First-principles data

compound & symmetry & system & functional & computed band gap [eV] & experimental value \\
\hline
Li2AsCl & P-6m2, hexagonal & - & GGA-PBE & 0.0 & - \\
Co3NiSi8 & Pm-3m, cubic & at 12 gigapascals & AM05 & 0.0 & - \\
ordered Hf0.25Ti0.75 & Pmmm, orthorhombic & - & GGA-PBE & 0.0 & - \\
TiSnSe4 & P3m1, trigonal & P3m1 ordering, 50% unlike pairs & GGA-PBEsol & 0.0 & - \\
ordered InGa0.5Al0.5O3 & P-6m2, hexagonal & at 9 gigapascals & HSE06@PBE & 3.5 & - \\
GaAlO3 & R-3, rhombohedral & (10-10) in-plane biaxial strain of -1.2% & GGA-PBE & 3.9 & GaAlO3 (alloy, R-3c): band gap = 6.45 eV (film, XPS energy-loss onset) \\
TiNbMo2 & Imm2, orthorhombic & (001) in-plane biaxial strain of -2.25% & r2SCAN meta-GGA & 0.0 & - \\
Y2Sc4InN7 & I4mm & - & r2SCAN meta-GGA & 0.5 & - \\
Cu2SnGeO6 & R3 & at 4 GPa & HSE06 hybrid DFT & 0.0 & - \\
PdPt3Ni4Si8 & Pm & - & r2SCAN meta-GGA & 0.0 & - \\
ZnSe & - & (001) in-plane biaxial strain of -1.5% & HSE06@PBE & 2.1 & unstrained ZnSe (cubic, F-43m): band gap = 2.67 eV (300 K) \\
Hf5NbC6 & C2/m, monoclinic & (001) in-plane biaxial strain of +2% & GGA-PBE & 0.0 & - \\
wurtzite AlAs & P63mc, hexagonal & - & PBE0 & 3.1 & AlAs (zincblende, F-43m): band gap = 2.15 eV (300 K, indirect) \\
ordered Mg0.375Cd0.125Hg0.5O & Pm, monoclinic & - & GGA-PBEsol & 0.2 & - \\
ZnTlGaO4 & R3m, rhombohedral & at 4.5 gigapascals & WC & 0.5 & - \\
AuCuPd & P2/m, monoclinic & - & GGA-PBEsol & 0.0 & - \\
ordered Ga0.5Al0.5N & R-3m, rhombohedral & at 12 gigapascals & HSE06@PBE & 4.0 & - \\
InGa5N6 & Cm & - & PBE0@PBE & 3.1 & - \\
Sr2TiN2Br2 & I4/mmm, tetragonal & at 10 gigapascals & HSE06 hybrid DFT & 1.1 & - \\
AuAg2In2 & Aea2 & - & MS2 & 0.0 & - \\
Ta5CrC6 & Cmmm & - & GGA-PBE & 0.0 & - \\
PtNiGeSi & Pmc21, orthorhombic & ε_[001] = +3%, uniaxial & GGA-PBEsol & 0.0 & - \\
Hf3Nb & Pmm2, orthorhombic & - & GGA-PBEsol & 0.0 & Hf0.75Nb0.25 (alloy): band gap = 0 eV (a metal, no gap) \\
MgSnO2 & P4mm, tetragonal & - & PBE0@PBE & 3.2 & - \\